Computed values

Calculations on In3Cu3SiSe8 (P-4) with PET-OMAD-S (machine-learned potential) yield a lowest Γ-point phonon frequency excluding acoustic modes (imaginary reported as negative) of 48.73 cm^-1.

With DFT-PBEsol, we obtain for AlInPAs (Pmm2) ((001) in-plane biaxial strain of +1%) a strain-induced change in total energy of 1.400 meV atom⁻¹ and an average in-plane stress (σ_xx + σ_yy)/2 (tensile > 0) of 0.940 GPa.

Calculations on Sc4NO3 (Pm-3m) with DFT-PBEsol yield a lowest Γ-point phonon frequency excluding acoustic modes (imaginary reported as negative) of 223.8 cm^-1, an electron-phonon coupling parameter of 0.510 and an electronic mean free path at T = 300 K of 6.264 nm.

With DFT-r2SCAN, we obtain for rock-salt SrO (Fm-3m) a cell volume per atom of 17 Å³/atom. Measurements on SrO (Fm-3m) find a volume of 17.01 Å³/atom (diffraction).

Calculations on MnSi2 (P4/mmm) with RPA@PBEsol (remark: doubtful: it includes the strain energy of another functional's geometry) yield a heat of formation of -0.2 eV/atom.

Calculations on MnAuCuGeSe4 (I-4) with PET-OMat-S (machine-learned potential) (remark: doubtful: the cell and its end members may not have kept one structure) yield an alloy formation enthalpy from the I-42m parent compounds Cu2MnGeSe4 and Au2MnGeSe4 of 0.855 meV atom⁻¹.

Calculations on Al2HfTi3C2 (P3m1) with PET-OMat-S (machine-learned potential) (remark: without LO-TO splitting) yield a maximum zone-center phonon frequency (no LO-TO splitting) of 632 cm^-1.

Calculations on In4PAsSb2 (Pmm2) with PET-OMat-S (machine-learned potential) yield a heat of formation of -0.1 eV/atom.

With DFT-r2SCAN, we obtain for Si5C (P3m1) (at 4 GPa) a ΔV/V_0 of -3.523 %.

Calculations on Al3PO7 (R3m) with DFT-PBEsol yield an isotropically averaged refractive index n(λ → ∞) of 1.721 and a birefringence n_∥ − n_⊥ relative to the optic axis of -0.012.

With DFT-r2SCAN, we obtain for Na3PSe3S (R3m) a calculated direct gap E_g,dir of 1.710 eV.

With MS0, we obtain for PbBa2F6 (Immm) a cell volume per atom of 19 Å³/atom.